Compound, Symmetry, Case, Theory, Remark, Highest Γ-point phonon frequency [cm⁻¹], experiment
TiAl2NbCo8, R3m, -, MACE-MPA-0 (machine-learned potential), without LO-TO splitting, 355, -
Be4Se3S, P-43m, -2% biaxial strain in the (111) plane, DFT-LDA, doubtful; without LO-TO splitting, 688, -
Ba2HgAl2O6 (barium mercury aluminum oxide), R-3m, -, MACE-MPA-0 (machine-learned potential), without LO-TO splitting, 822, -
Li2TaNbO6 (lithium tantalum niobium oxide), R-3, -, vdW-DF-C09, without LO-TO splitting, 893, -
InGaPSb, Pmm2, +1.6% biaxial strain in the (010) plane, DFT (PBEsol), without LO-TO splitting, 293, -
orthorhombic sodium fluoroborate, -, +2.4% shear strain between [010] and [001], DFT (PBEsol), without LO-TO splitting, 1086, -
PtBi (platinum monobismuthide), P63/mmc, on the lattice of PtSn, PET-OMAD-S (machine-learned potential), without LO-TO splitting, 193, -
NaCl-type barium sulfide, -, -1% uniaxial strain along [110], PW91, without LO-TO splitting, 143, unstrained BaS (Fm-3m): highest zone-centre phonon = 150 cm⁻¹ (infrared reflection TO mode)
ScBa2BiO6 (scandium barium bismuth oxide), P4/mmm, -, MACE-MPA-0 (machine-learned potential), without LO-TO splitting, 567, -
ceria (cerium dioxide), -, +1% uniaxial strain along [110], PET-OMat-S (machine-learned potential), without LO-TO splitting, 418, "unstrained CeO2 (fluorite, Fm-3m): highest zone-centre phonon = 465 cm⁻¹"
Co5Pt3Ni2, P2/m, -, MACE-MPA-0 (machine-learned potential), without LO-TO splitting, 243, -
Bi2RuAlO6, P4/mmm, -, MACE-MPA-0 (machine-learned potential), without LO-TO splitting, 688, -